Computed values

SnGaCo2Fe8 [I4/mmm]
functional: PBEsol
remark: without LO-TO splitting
maximum zone-center phonon frequency (no LO-TO splitting): 291 cm-1

GaIn5As6 [C222]
functional: LDA
remark: doubtful: it includes the strain energy of another functional's geometry
ΔE_f: -0.22 eV/atom

TaSi2C3 [P3m1]
functional: r2SCAN
remark: without LO-TO splitting
maximum zone-center phonon frequency (no LO-TO splitting): 801 cm-1

AgPt3Mo4 [Cmm2]
functional: rev-vdW-DF2
remark: doubtful: it includes the strain energy of another functional's geometry
ΔE_f: -0.11 eV/atom

rock-salt MgO
functional: GLLB-SC
calculated VBM–CBM gap: 8.32 eV
measured: band gap 7.7 eV (rock salt)

ZnCu2GeTe3S [Cm], uniaxial strain ∥ [010]: +1.2%
functional: r2SCAN
remark: without LO-TO splitting
maximum zone-center phonon frequency (no LO-TO splitting): 301 cm-1

AlZn2AgSeS3 [Cm]
functional: PBEsol
cell volume per atom: 20.7 Å³ per atom

Zn3BeS4 [Amm2]
functional: PBEsol
hole effective mass (harmonic mean over directions): 0.439 m0
arithmetic mean of the Voigt and Reuss shear moduli: 39.36 GPa
polycrystalline Young's modulus (Hill): 101.8 GPa
Poisson's ratio ν_H in the Hill approximation: 0.294
isotropic aggregate V_P: 5.904 km s⁻¹

Cu2Pt3Mo [P4/mmm]
functional: mBEEF
ΔE_f: -0.29 eV/atom

CrB4 [Immm], biaxially strained by +1.6% in the (001) plane
functional: PET-OMAD-S (machine-learned potential)
cell volume per atom: 7.5 Å³ per atom
measured: unstrained CrB4 (Immm): volume 7.48 Å³/atom (293 K, diffraction)

CsCl-type CoSi [Pm-3m], -0.5% uniaxial strain along [001]
functional: PET-OMat-S (machine-learned potential)
remark: without LO-TO splitting
maximum zone-center phonon frequency (no LO-TO splitting): 267 cm-1
measured: unstrained CoSi (P213): highest zone-centre phonon 420 cm⁻¹ (single crystal, infrared reflectivity)

B4PAsSb2 [R3m]
functional: r2SCAN
remark: without LO-TO splitting
maximum zone-center phonon frequency (no LO-TO splitting): 759 cm-1

MgAg2SiS4 [I-42m], at 1 GPa
functional: r2SCAN
cell parameter a: 5.440 Å
lattice parameter c: 11.55 Å
mass per unit volume: 3.851 g cm⁻³
mean NN distance: 2.274 Å
d_min(S–first shell): 2.133 Å
longest S–X distance (X = first-shell neighbor): 2.133 Å

Ge5SnN8 [R-3m]
functional: PBEsol
m_e*: 0.18 m0

Zn3BeSe4 [P3m1]
functional: r2SCAN
cell volume per atom: 21.4 Å³ per atom

PtTiS3Se [P3m1], biaxially strained by +0.8% in the (0001) plane
functional: r2SCAN+D3(BJ)
remark: without LO-TO splitting
maximum zone-center phonon frequency (no LO-TO splitting): 353 cm-1